Simulation summary

1. ZnSeO3 (Pnma): r2SCAN meta-GGA lattice constant a 5.929 Å, lattice constant b 7.658 Å, lattice constant c 5.046 Å [experiment: a = 5.921, b = 7.665, c = 5.038 Å (295 K, powder XRD, on the paper's own axes)]
2. AgI₅Na₄ (R3̄m, #166), Li dopant on a Na site (site 1 of 2), sublattice concentration 1/16: HSE06 hybrid DFT lattice constant a 4.524 Å, lattice constant c 55.31 Å, mean distance from the doped site to its 6 nearest neighbours 3.114 Å, change in volume per atom -1.033 %
3. In5N2As3 (Imm2), S substituting for As (site 1 of 2), 1 in 9: r2SCAN meta-GGA lattice constant a 3.974 Å, lattice constant b 20.41 Å, lattice constant c 5.524 Å, mean distance from the doped site to its 4 nearest neighbours 2.625 Å, change in volume per atom 0.011 %
4. Co₄Cu (I4/m, #87): r2SCAN meta-GGA lattice constant a 5.534 Å, lattice constant c 3.563 Å, density 9.108 g/cm³, mean distance to the nearest neighbour 2.455 Å, shortest distance between two atoms 2.446 Å
5. KMgAgSe2 (C2/m): r2SCAN meta-GGA lattice constant a 6.250 Å, lattice constant b 14.23 Å, lattice constant c 6.237 Å
6. AsGa₃In₃N₅ (Cm, #8), O dopant on a N site (site 4 of 5), sublattice concentration 1/15: r2SCAN meta-GGA lattice constant a 13.37 Å, lattice constant b 3.369 Å, lattice constant c 8.316 Å, mean distance from the doped site to its 4 nearest neighbours 2.303 Å, change in volume per atom -0.119 %
7. Hf2Ti5N7 (R-3m), O substituting for N (site 1 of 4), 3.57% O: r2SCAN meta-GGA lattice constant a 3.057 Å, lattice constant c 52.45 Å, mean distance from the doped site to its 6 nearest neighbours 2.288 Å, change in volume per atom -0.011 %
8. Al₂As₃In₄P₃ (Pmm2, #25): r2SCAN meta-GGA lattice constant a 4.131 Å, lattice constant b 4.149 Å, lattice constant c 17.59 Å
9. GaNi₃Zn₃ (R3̄m, #166): r2SCAN meta-GGA lattice constant a 7.974 Å, lattice constant c 4.927 Å
10. Hf3Zr2Se6Te4 (P3m1), Ta substituting for Zr (site 1 of 2), 1 in 6: r²SCAN+D3(BJ) lattice constant a 3.819 Å, lattice constant c 32.24 Å, mean distance from the doped site to its 6 nearest neighbours 2.715 Å, change in volume per atom -1.063 %
11. Ge₅Ni₄Pd₄Si₃ (Pm, #6), Al dopant on a Ni site (next to 5 Ge, 3 Ni, 1 Pd and 1 Si), sublattice concentration 1/8: r2SCAN meta-GGA lattice constant a 8.169 Å, lattice constant b 3.532 Å, lattice constant c 8.136 Å, mean distance from the doped site to its 10 nearest neighbours 2.688 Å, change in volume per atom 2.198 %
12. AuFe₄Zr (F4̄3m, #216): r2SCAN meta-GGA lattice constant a 6.976 Å
13. HfS₂Se₂Ti (P2/m, #10): r²SCAN+D3(BJ) lattice constant a 5.973 Å, lattice constant b 3.579 Å, lattice constant c 6.195 Å
14. HfS₃SeTi (P1̄, #2), Zr dopant on a Hf site (site 1 of 2), sublattice concentration 1/4: r²SCAN+D3(BJ) lattice constant a 3.563 Å, lattice constant b 6.172 Å, lattice constant c 12.31 Å, mean distance from the doped site to its 6 nearest neighbours 2.544 Å, change in volume per atom 0.230 %
15. CoGa₈Tb₂ (P4/mmm, #123): GGA-PBEsol (remark: not the ground state) lattice constant a 4.161 Å, lattice constant c 10.88 Å [experiment: a = 4.243, c = 11.043 Å (tetragonal Ho2CoGa8 type, powder XRD)]
16. 3R delafossite CuO₂Y, S dopant on an O site, sublattice concentration 1/26: r2SCAN meta-GGA lattice constant a 3.546 Å, lattice constant c 17.14 Å, mean distance from the doped site to its nearest neighbour 2.012 Å, change in volume per atom 1.625 %
17. CrSe₄SnZn (Imma, #74): r2SCAN meta-GGA lattice constant a 7.703 Å, lattice constant b 7.718 Å, lattice constant c 10.98 Å
18. Ag₈LaTe₆ (R3̄, #148): GGA-PBEsol lattice constant a 7.606 Å, lattice constant c 22.57 Å, density 7.787 g/cm³, mean distance to the nearest neighbour 2.806 Å, shortest distance between two atoms 2.763 Å
19. CsPdF6 (R-3m), Ir substituting for Pd, 1 in 8: r2SCAN meta-GGA lattice constant a 7.954 Å, lattice constant c 7.918 Å, mean distance from the doped site to its 6 nearest neighbours 1.850 Å, change in volume per atom 0.948 %
20. As₂AuLaZn (P3m1, #156): r2SCAN meta-GGA lattice constant a 4.344 Å, lattice constant c 6.979 Å, density 8.022 g/cm³, mean distance to the nearest neighbour 2.668 Å, shortest distance between two atoms 2.544 Å
21. As₄Ru₆Y (P6̄m2, #187), Si dopant on an As site (9-fold site), sublattice concentration 1/12: r2SCAN meta-GGA lattice constant a 7.117 Å, lattice constant c 3.819 Å, mean distance from the doped site to its 9 nearest neighbours 2.480 Å, change in volume per atom -0.561 %
22. Mn₃NiSi₄Y₂ (P4̄m2, #115): r2SCAN meta-GGA lattice constant a 3.913 Å, lattice constant c 10.32 Å, density 5.398 g/cm³, mean distance to the nearest neighbour 2.514 Å, mean distance from Mn to its 4 nearest neighbours 2.392 Å
23. β-gallium oxide (C2/m, #12), Ni dopant on a Ga site (6-fold site), 8.33% Ni doping: r2SCAN meta-GGA lattice constant a 12.13 Å, lattice constant b 3.046 Å, lattice constant c 5.821 Å, mean distance from the doped site to its 6 nearest neighbours 1.975 Å, change in volume per atom -0.664 %
24. O₅SrTi₂ (C2, #5): HSE06 hybrid DFT lattice constant a 16.67 Å, lattice constant b 3.852 Å, lattice constant c 9.307 Å
25. Br₆CdSbTl (P312, #149): r2SCAN meta-GGA lattice constant a 7.219 Å, lattice constant c 7.226 Å
26. Ir₃Pd₅ (Cmmm, #65): r2SCAN meta-GGA lattice constant a 7.772 Å, lattice constant b 7.796 Å, lattice constant c 3.868 Å, density 15.71 g/cm³, mean distance to the nearest neighbour 2.707 Å, mean distance from Ir to its 12 nearest neighbours 2.743 Å
27. CoNi (P6̄m2, #187): GGA-PBEsol lattice constant a 2.451 Å, lattice constant c 3.991 Å, density 9.407 g/cm³, mean distance to the nearest neighbour 2.446 Å, shortest distance between two atoms 2.446 Å
28. AlIn₅Sb₆ (P3m1, #156), As dopant on a Sb site (site 4 of 6), sublattice concentration 1/18: r2SCAN meta-GGA lattice constant a 4.570 Å, lattice constant c 22.40 Å, mean distance from the doped site to its 4 nearest neighbours 2.627 Å, change in volume per atom -1.181 %
29. B2 RuAl (Pm-3m), Pb substituting for Ru, 1 in 16: r2SCAN meta-GGA lattice constant a 3.008 Å, mean distance from the doped site to its 8 nearest neighbours 2.792 Å, change in volume per atom 2.588 %
30. body-centered cubic sodium: r2SCAN meta-GGA lattice constant a 4.226 Å [experiment: a = 4.28 Å]
31. Mg₃Sr₄ (Cmmm, #65), In dopant on a Mg site, sublattice concentration 1/12: r2SCAN meta-GGA lattice constant a 6.665 Å, lattice constant b 11.66 Å, lattice constant c 7.122 Å, mean distance from the doped site to its 12 nearest neighbours 3.670 Å, change in volume per atom -1.081 %
32. In2Ga2Al3N7 (Cm), Ge substituting for Al (site 3 of 3), 1 in 6: r2SCAN meta-GGA lattice constant a 23.34 Å, lattice constant b 3.237 Å, lattice constant c 4.608 Å, mean distance from the doped site to its 4 nearest neighbours 1.917 Å, change in volume per atom 1.522 %